DFT results

compound	symmetry	system	measured	theory	remark	result
ZrTi2O6	C2	-	-	HSE06	-	calculated band gap 5.44 eV
BaTi2HfO6	R32	-	-	vdW-DF-cx	doubtful: it includes the strain energy of another functional's geometry	formation energy per atom -3.17 eV/atom
BaLaBi	I4/mmm	-	-	MACE-MPA-0 (machine-learned potential)	-	bulk modulus B_0 26 GPa
YbPd2Pb2	I4/mmm	external pressure of 3 GPa	-	PBEsol	-	volumetric change -3.765 %
ordered Ba0.5Sr0.5HfO3	P4/mmm	-	-	r2SCAN+rVV10	-	calculated smallest direct gap 4.518 eV
TaCoAl2	I4/mmm	-	-	PBEsol	not the ground state	density of electronic states g(E) within roughly 0.2 eV on either side of the Fermi level 0.999 states/eV per atom; Fermi velocity averaged over the Fermi surface 2.709 10⁵ m/s; spin polarization near E_F -17.72 %; largest on-site spin moment 0.395 Bohr magnetons
PtS	P42/mmc	-	volume 18.36 Å³/atom (diffraction)	GFN1-xTB (tight binding)	doubtful: it relaxed to a cell whose proportions differ from the given one's by over 8%	atomic volume 18.6 Å³ per atom
ordered W0.75Mo0.25S2	P-6m2	lattice fixed to that of W3MoSe8	W0.75Mo0.25S2 (alloy, P63/mmc): band gap 2.27 eV (1 layer, 300 K, scanning tunnelling spectroscopy)	LDA	-	calculated smallest direct gap 1.089 eV
AuCrTe2	P-3m1	-	-	PBE	-	magnetization M 0.80 μB/atom
TaVO5	C2/m	biaxial ε_∥ = +2%, (001) plane	-	PBE	-	distance from tantalum to the furthest atom in its first coordination sphere 2.161 Å; out-of-plane strain ε_⊥ for the (001) orientation -2.618 %
TiSiO4	F-43m	-	-	CHGNet 0.3.0 (machine-learned potential)	-	atomic volume 20.9 Å³ per atom
rutile WO2	-	-	-	PET-OMAD-S (machine-learned potential)	-	VRH shear modulus G 134.2 GPa; VRH Young's modulus 348.0 GPa; second-order elastic constant C11 394.3 GPa; second-order elastic constant C12 305.2 GPa; second-order elastic constant C13 166.6 GPa; second-order elastic constant C33 500.3 GPa
CdZn5O6	P3m1	-	-	PBE	-	cell parameter a 3.323 Å; c-axis length 16.32 Å; density ρ 5.696 g/cm³; mean NN distance 2.008 Å
VFeP	Pnma	-	-	PBE	-	cell parameter a 5.884 Å; b-axis lattice constant 3.491 Å; c-axis length 6.683 Å
Co3Cu3Sb2	P4mm	-	-	PET-OMat-S (machine-learned potential)	-	lowest ω_opt(Γ) (< 0 if imaginary) 85.89 1/cm
Sn3C5	P-43m	-	-	LDA	-	density of states at the Fermi level 0.061 states/eV per atom
anatase HfO2	-	-	HfO2 (monoclinic, P21/c): smallest direct gap 5.61 eV (powder, 300 K, diffuse reflectance)	GW (G0W0@PBE)	-	calculated smallest direct gap 6.572 eV
CaMgAsBr	Pmm2	-	-	PET-OMat-S (machine-learned potential)	-	lowest ω_opt(Γ) (< 0 if imaginary) 60.39 1/cm
ordered Li2CdSn0.5Ge0.5S4	Pm	external pressure of 2 GPa	-	PBEsol	-	atomic volume 20.7 Å³ per atom
PdAu4Cu3Sn4	C2/m	uniaxial [001] strain of -2.4%	-	SevenNet-0 (machine-learned potential)	-	atomic volume 19.0 Å³ per atom
AlFe3O6	R3	-	-	SevenNet-0 (machine-learned potential)	without LO-TO splitting	maximum zone-center phonon frequency (no LO-TO splitting) 603 1/cm
elpasolite K2NaAlF6	-	+1.5% biaxial strain in (111), no Poisson relaxation	-	PBE	-	mean NN distance 2.110 Å; minimum first-shell coordination distance d_min of F 1.845 Å; distance from fluorine to the furthest atom in its first coordination sphere 1.845 Å
Nb2O5	Pbam	-	Nb2O5 (orthorhombic, Pbam): band gap 3.5 eV	HSE06@PBE	-	calculated smallest direct gap 4.525 eV
ordered In0.5Al0.5Sb	P-4m2	-	-	HSE06	-	calculated smallest direct gap 0.953 eV